Calculated properties

With r²SCAN+U, we obtain for orthorhombic FeO$_{10}$TaTi$_3$ (Fdd2, orthorhombic) a calculated direct gap E$_g$^dir of 2.81 eV.

Calculations on a hexagonal Al$_2$As$_2$Ca(10$\bar{1}$0) slab (P6$_3$/mmc, hexagonal) with r²SCAN+rVV10 yield a surface energy of 0.89 J/m².

Calculations on hexagonal B$_4$BrSc$_3$ (P$\bar{6}$m2, hexagonal) with r2SCAN yield a formation energy per atom of -0.95 eV/atom.

With PBEsol-1/2, we obtain for tetragonal CaF$_4$S$_2$Y$_2$ (I4/mmm, tetragonal) a PBEsol-1/2 band gap indirectness (E$_{dir}$ − E$_g$) of 0.00 eV.

Calculations on rhombohedral Ag$_3$CrGe$_{12}$Te$_{16}$ (R3m, rhombohedral) with r2SCAN yield a cell volume per atom of 26.9 Å³/atom.

Calculations on hexagonal Be$_2$Te$_3$Zn (P6$_1$, hexagonal) with HSE06 yield a calculated E$_g$ of 2.79 eV.

Calculations on cubic AlNiSi (F$\bar{4}$3m, cubic) with r2SCAN yield a formation energy per atom of -0.53 eV/atom.

With HSE06, we obtain for trigonal Ba$_2$H$_6$Mg (P$\bar{3}$m1, trigonal) a calculated direct gap E$_g$^dir of 3.97 eV and a calculated E$_g$ (with SOC) of 3.89 eV.

With r2SCAN, we obtain for monoclinic O$_8$Sc$_5$Tl (C2/m, monoclinic) a bulk elastic modulus of 103 GPa.

Calculations on the (001) surface of CaSnTe2 (P4/nmm) with r²SCAN+rVV10 yield a surface energy of 0.35 J/m².

With HSE06+D3, we obtain for tetragonal BaCuFMgO$_2$SeSr (P4/nmm, tetragonal) a calculated direct gap E$_g$^dir of 3.01 eV and a ρ$_{calc}$ of 5.83 g cm⁻³.

Calculations on Na2Zn11S12 (P-4m2) (gap: HSE06, wavelength: 589, thickness: 500) with r²SCAN+rVV10 with independent particles and HSE06's gap, where absorption reaches 1 per μm yield a threshold energy hν for an absorption coefficient of 1 per micron of 3.41 eV.

Calculations on LiSr2Nd6Al3O16 (P4/mmm) with r2SCAN (remark: 4f moments left out) yield a magnetization M of 0.00 μ_B/atom.

Calculations on trigonal CIn$_2$Ta$_2$ (P$\bar{3}$m1, trigonal) with r2SCAN yield a cell volume per atom of 17.3 Å³/atom.

Calculations on orthorhombic AsInSe$_3$ (Cmc2$_1$, orthorhombic) with rev-vdW-DF2 yield a magnetization M of 0.00 μ_B/atom.

With r²SCAN, against HSE06's band edges, we obtain for a H interstitial defect in tetragonal AgAuSiTe$_4$Zn (I$\bar{4}$, tetragonal) a donor depth below E$_c$ of 0.62 eV, an acceptor CTL w.r.t. VBM of 0.48 eV, a distance of the deepest charge transition level from the closer band edge of 0.48 eV and a defect formation energy of the +1 hydrogen interstitial at the valence band edge with respect to gaseous H$_2$ of 1.12 eV.

With r2SCAN, we obtain for a triclinic CuKLa$_2$Mo$_4$O$_{16}$(11$\bar{1}$) slab (P1, triclinic) a surface energy of 0.59 J/m².

Calculations on tetragonal Ag$_2$MgSe$_4$Si (I$\bar{4}$, tetragonal) with r²SCAN+rVV10 yield a cell volume per atom of 24.8 Å³/atom.

Calculations on tetragonal BCuS$_2$ (P4$_1$2$_1$2, tetragonal) with HSE06 yield a calculated E$_g$ of 2.90 eV. When BCuS2 (I-42d) is measured, the band gap is 3.61 eV (powder, UV-Vis diffuse reflectance).

Calculations on CsCu3O4 (P4/mmm) with r²SCAN+U+rVV10 yield a cell volume per atom of 17.5 Å³/atom.

Calculations on triclinic CuO$_{14}$Sc$_2$Ti$_5$ (P$\bar{1}$, triclinic) with r²SCAN+U yield a formation energy per atom of -3.18 eV/atom.

With r2SCAN, we obtain for the (310) surface of Co2Rh (Cmcm) an E$_{vac}$ − E$_F$ of 4.72 eV.

With r2SCAN, we obtain for Ir2ZnSi (Fm-3m) a cell volume per atom of 13.1 Å³/atom.

Calculations on rhombohedral CaMgO$_{26}$Zr$_{12}$ (R$\bar{3}$, rhombohedral) with r²SCAN+rVV10 yield a bulk elastic modulus of 211 GPa.

Calculations on orthorhombic Ge$_4$Hf$_{10}$SbSi$_8$Te (Pmmn, orthorhombic) with r2SCAN yield a magnetization M of 0.00 μ_B/atom.

With r2SCAN, we obtain for rhombohedral In$_2$Te$_9$Zn$_7$ (R3m, rhombohedral) a magnetization M of 0.00 μ_B/atom.

Calculations on rhombohedral BHS (R3m, rhombohedral) with r²SCAN+rVV10 yield a sliding barrier ΔE$_{slide}$ of 1.05 meV/Å².

Calculations on orthorhombic Al$_3$CoO$_{10}$Si$_2$ (Pca2$_1$, orthorhombic) with r2SCAN yield a calculated E$_g$ of 2.02 eV.

With r²SCAN+rVV10, we obtain for ScMgB3 (R-3m) an average surface energy of the equilibrium crystal shape of 1.69 J/m², a dominant facet family's share of the equilibrium crystal shape (ECS) area of 47 %, an ECS flatness of 2.41, an elongation of the Wulff shape of 1, a degree of sphericity of the equilibrium crystal habit of 0.83 and a nanoparticle formation energy (size 5 nm) of -0.435 eV/atom.

Calculations on tetragonal Al$_4$Ge$_6$Tc$_5$ (I4, tetragonal) with r2SCAN yield a formation energy per atom of -0.36 eV/atom.

With r2SCAN, we obtain for hexagonal CoIr$_2$Zn (P$\bar{6}$m2, hexagonal) a bulk elastic modulus of 259 GPa.

Calculations on tetragonal Ge$_6$Hf$_2$Nb$_4$Sb$_5$Te (P4/nmm, tetragonal) with r2SCAN yield a cell volume per atom of 20.2 Å³/atom.